rock-salt TaC in Fm-3m was studied in B3LYP, where its incompressibility equals 328 GPa. When it is measured, the bulk modulus is 330 GPa (298 K, isothermal).

monoclinic Sn₅Cu₆ was studied in r2SCAN+D4, where its formation energy equals 0.0 eV per atom. In experiments on Sn5Cu6 (C2/c), the formation enthalpy is -77.4 kJ/mol (η', 298 K).

AlTa₂C MAX phase was studied in BLYP (remark: without LO-TO splitting), where its highest optical phonon frequency at Γ equals 617 1/cm.

Within DFT-PBEsol, L10 FePt in P4/mmm is found to have a volume per atom of 13 Å3/atom. In the lab, FePt (P4/mmm) shows a volume of 13.70 Å³/atom (diffraction).

Within r2SCAN+D4, cesium tetrachlorocuprate (Cs₂CuCl₄) in #62 is found to have an elastic stiffness constant C33 of 26.5 GPa, an elastic stiffness constant C44 of 2.2 GPa and an elastic stiffness constant C66 of 4.4 GPa.

Within PET-OMAD, Reuss's bound at 300 K, on a structure that the potential relaxed and DFT didn't, Be₄Si₂O₉H₂ in #36 is found to have an incompressibility of 60 GPa. In experiments on it, the bulk modulus is 70 GPa (bertrandite, single crystal, isothermal, static compression).

Within PBE0, Cu₃Ba₂O₄Cl₂ in #139 is found to have a Cu spin moment of 0.72 μ_B. As measured, Cu3Ba2O4Cl2 (I4/mmm) has an ordered moment of 0.58 μB (for Cu, 5 K, neutron powder diffraction).

orthorhombic gadolinium scandate was studied in r2SCAN+rVV10, where its theoretical min. direct gap equals 4.64 eV.

cobalt triphosphide skutterudite was studied in PBE+U, where its unit-cell parameter a equals 7.729 angstrom. When it is measured, a = 7.707 Å (skutterudite, 298 K).

wolframite-type magnesium tungstate in #13 was studied in DFT-PBE, where its isotropic shear modulus equals 56.4 GPa, its isotropic Young's modulus equals 148 GPa, its isotropic Poisson ratio ν equals 0.313, its elastic stiffness constant C11 equals 209 GPa, its elastic stiffness constant C12 equals 86.7 GPa and its elastic stiffness constant C13 equals 90.9 GPa.

tetragonal spinel lithium zinc niobate in #95 was studied in PBE+D3, where its formation energy equals -2.3 eV per atom.

Within optB86b-vdW, MnP-type iridium monosilicide in #62 is found to have a unit-cell parameter a of 5.558 angstrom, a cell length b of 3.274 angstrom and a lattice parameter c of 6.276 angstrom. Experiment gives it a = 5.558, b = 3.211, c = 6.273 Å (diffraction, on the paper's own axes).

Within DFT (LDA), lead sesquioxide (Pb₂O₃) in #14 is found to have a formation energy of -1.2 eV per atom. Measurements on it find a formation enthalpy of -491.7 kJ/mol (298 K).

Within DFT-r2SCAN, B2 IrZr is found to have a volume per atom of 18 Å3/atom. Experimentally, IrZr (Pm-3m) has a volume of 18.26 Å³/atom (diffraction).

Within r2SCAN+U, spinel iron chromite (remark: in the listed cell's axes, as a mean over any domains of the calculated I4_1/amd structure) is found to have an elastic stiffness constant C11 of 259 GPa, an elastic stiffness constant C12 of 161 GPa, an elastic stiffness constant C13 of 161 GPa, an elastic stiffness constant C33 of 259 GPa, an elastic stiffness constant C44 of 93.8 GPa and an elastic stiffness constant C66 of 93.8 GPa. Experimentally, it has a C11 of 322.5 GPa (chromite, single crystal, 298 K), a C12 of 143.7 GPa (chromite, single crystal, 298 K) and a C44 of 116.7 GPa (chromite, single crystal, 298 K).

alpha-tin selenide in #62 was studied in DFT-r2SCAN, where its volume per atom equals 28 Å3/atom. As measured, SnSe (Fm-3m) has a volume of 27.27 Å³/atom (diffraction).

scheelite-type calcium tungstate (geometry: r2SCAN) was studied in HSE06 with spin-orbit coupling, where its theoretical min. direct gap equals 5.67 eV.

Within r2SCAN0, cubic Laves phase Pt₂Pr is found to have a unit-cell parameter a of 7.748 angstrom. When it is measured, a = 7.709 Å.

Within vdW-DF3-opt2, AlRe₂ in #139 is found to have a formation energy of -0.2 eV per atom.

Within B3LYP, fluorite calcium fluoride is found to have a TO phonon frequency at Γ of 242 1/cm. As measured, CaF2 (Fm-3m) has a zone-centre TO phonon of 266 cm⁻¹ (fluorite, 298 K).

Within DFT (LDA), tetragonal CsPb2Br5 in I4/mcm is found to have an isotropic shear modulus of 12.4 GPa, an isotropic Young's modulus of 31.3 GPa, an isotropic Poisson ratio ν of 0.260, an elastic stiffness constant C11 of 46.9 GPa, an elastic stiffness constant C12 of 25.0 GPa and an elastic stiffness constant C13 of 12.6 GPa.

Within BLYP, gamma-copper(I) iodide in #216 is found to have a high-frequency dielectric constant of 6.11. Experimentally, it has an electronic permittivity of 4.84.

euclase (BeAlSiO₅H) was studied in revPBE, where its high-frequency dielectric constant equals 2.86.

dicopper antimonide (Cu₂Sb) in #129 was studied in HSE06, corrected for spin-orbit coupling, where its formation energy equals 0.0 eV per atom. In the lab, it shows a formation enthalpy of -11.7 kJ/mol (298 K).